DFT results

According to r²SCAN, Heusler Co2MnSn has a magnetization M of 1.30 μB/atom. In experiments on it, the saturation moment per atom is 1.235 μB (powder, 5 K, SQUID).

According to revPBE, cubic Ni2TiSn [Fm-3m, cubic] has a magnetization M of 0.00 μB/atom.

According to vdW-DF2, Heusler Co2TiAl [Fm-3m] has a magnetization M of 0.25 μB/atom. In the lab, it shows a saturation moment per atom of 0.175 μB (L2_1).

At the r²SCAN level, monoclinic KEuSiS4 [P2_1, monoclinic] shows a magnetization M of 0.86 μB/atom.

At the HSE06 level, CdI2-type TiCl2 (remark: in its own antiferromagnetic order) shows a magnetization M of 0.00 μB/atom.

According to revPBE, hexagonal Pd2Ge [P-62m] has a magnetization M of 0.00 μB/atom.

According to HSEsol, tetragonal Fe2B [I4/mcm, tetragonal] has a magnetization M of 1.69 μB/atom. Experiment gives it a saturation moment per atom of 1.27 μB (CuAl2 type).

At the revPBE+D3 level, rock salt NbC [Fm-3m, cubic] shows a magnetization M of 0.00 μB/atom.

At the r²SCANh level, FeSb2O4 [P42/mbc] (remark: in its own antiferromagnetic order) shows a magnetization M of 0.00 μB/atom.

According to BLYP, β-Mo2N has a magnetization M of 0.00 μB/atom.

At the optB86b-vdW level, rock salt EuSe shows a magnetization M of 3.48 μB/atom. When it is measured, the saturation moment per atom is 3.5 μB.

At the r²SCAN0 level, cubic spinel CdCr2O4 shows a magnetization M of 0.86 μB/atom.

At the optB86b-vdW level, Ba2GdInSe5 [Cmc21] (remark: in its own antiferromagnetic order) shows a magnetization M of 0.00 μB/atom.

At the revTPSS level, tetragonal ZrAu2 [I4/mmm, tetragonal] shows a magnetization M of 0.00 μB/atom.

According to vdW-DF3-opt2, hexagonal Y5Sn3 [P6_3/mcm, hexagonal] has a magnetization M of 0.00 μB/atom.

At the BEEF-vdW level, CsCl-type YRh shows a magnetization M of 0.00 μB/atom.